DFT results

- HfBaS3 (Pnma): r²SCAN+rVV10 formation energy -2.16 eV per atom
- 2H-MoTe2 (P63/mmc), NM calculation: r²SCAN+rVV10 formation energy -0.31 eV per atom; vs measured: MoTe2 (P21/m): formation enthalpy -84 kJ/mol (powder, 298.15 K, quoted from O'Hare and Hope)